Simulation summary

[B3LYP] CoCO3 (R-3c), on the lattice of MnCO3: calculated bandgap energy = 4.50 eV
[B3LYP] GaGeInO₄ (R3m): calculated bandgap energy = 2.42 eV
[DFT (LDA)] FFeO (Pmn2₁), biaxially strained by -2.4% in the (001) plane: calculated bandgap energy = 0.80 eV
[DFT-HSE06] MgSiO3 (Pmn21), at 2 GPa: calculated bandgap energy = 5.28 eV [measured: MgSiO3 (enstatite, Pbca) at ambient pressure: band gap = 8.8 eV (300 K, normal-incidence specular reflectance)]
[AM05] intermetallic ZrNb₅ (P2/m): calculated bandgap energy = 0.00 eV
[r2SCAN0] rhombohedral BaTiO3 (R3m): calculated bandgap energy = 5.10 eV [measured: BaTiO3 (perovskite, P4mm): band gap = 3.3 eV (approximate)]
[PBE+D3(BJ)] Bi₂SbTe₃ (P3m1), +1.2% uniaxial strain parallel to [1-100]: calculated bandgap energy = 0.00 eV
[GW (G0W0@PBE)] magnesium zinc fluoride (MgZnF₄) (Cmmm), +1.5% shear deformation between [010] and [001]: calculated bandgap energy = 8.79 eV
[DFT-r2SCAN] calcium lead ruthenium oxide (CaPbRu₂O₆) (I-42m), keeping the SrPbRu₂O₆ lattice: calculated bandgap energy = 0.00 eV
[BLYP] MoSe₂Te₂Zr, free-standing 2D crystal: calculated bandgap energy = 0.00 eV
[DFT-PBE] tantalum niobium nitride (TaNbN₂) (P-6m2), keeping the TaVN₂ lattice: calculated bandgap energy = 0.00 eV
[HSE06@PBE] alpha-B₆O, -1.6% uniaxial strain parallel to [1-100]: calculated bandgap energy = 2.85 eV
[DFT (LDA)] SSe₃W₂ (P3m1): calculated bandgap energy = 0.74 eV
[PBE0+D4] As₂In₅P₃ (Imm2): calculated bandgap energy = 1.59 eV [measured: As2In5P3 (alloy, F-43m): band gap = 0.93 eV (film, 4 K, photoluminescence)]
[PW91] lithium indium germanide (Li₄InGe) (P-6m2): calculated bandgap energy = 0.00 eV
[WC] intermetallic CoCu (P-6m2), +1% uniaxial strain parallel to [11-20]: calculated bandgap energy = 0.00 eV
[DFT-PBE] La2PtAlSn2 (Imm2), +0.8% biaxial strain in the (001) plane: calculated bandgap energy = 0.00 eV
[revPBE] Fe4AsP (P4mm), -2.4% biaxial strain in the (001) plane: calculated bandgap energy = 0.00 eV
[DFT-HSE06] scandium aluminum nitride (ScAlN₂) (Cm): calculated bandgap energy = 4.20 eV
[HSE06@PBE] GaAlSb2 (R3m): calculated bandgap energy = 0.63 eV
[r2SCANh] calcium strontium titanium oxide (CaSrTi₂O₆) (Pmm2): calculated bandgap energy = 3.30 eV
[HSE06@PBE] hawleyite (CdS), biaxially strained by +3% in the (111) plane: calculated bandgap energy = 1.67 eV [measured: unstrained CdS (zincblende, F-43m): band gap = 2.4 eV (300 K, direct)]
[DFT-HSE06] ScGaAl2N4 (P4/mmm): calculated bandgap energy = 1.97 eV
[HSE06@PBE] RbCdF3 (Pm-3m), on the lattice of CsCdF3: calculated bandgap energy = 5.04 eV
[GW (G0W0@PBEsol)] cristobalite-like BO₄P: calculated bandgap energy = 10.61 eV
[DFT (LDA)] trigonal Se (P3221), -3.6% biaxial strain in the (0001) plane: calculated bandgap energy = 0.00 eV [measured: unstrained Se (hexagonal, P3121): band gap = 1.77 eV]
[DFT-PBE] Nb5MoC3B3 (P3m1), at 2.5 GPa: calculated bandgap energy = 0.00 eV
[DFT-PBE] intermetallic FeCoPtNi (Pmmm), at a pressure of 4.5 GPa: calculated bandgap energy = 0.00 eV
[GLLB-SC] magnesium zinc oxide (MgZnO₂) (P3m1), ordered, space group P3m1, 25% unlike pairs: calculated bandgap energy = 3.59 eV [measured: MgZnO2 (alloy, P63mc): band gap = 4.5 eV (film)]
[DFT-PBEsol] Sc2SeTe2, sheet: calculated bandgap energy = 0.55 eV
[DFT-PBEsol] N₂O₃Si₃ (Cmc2₁): calculated bandgap energy = 3.06 eV
[DFT-PBE] intermetallic Ru₇Ni₃ (Amm2), biaxially strained by +1.6% in the (100) plane: calculated bandgap energy = 0.00 eV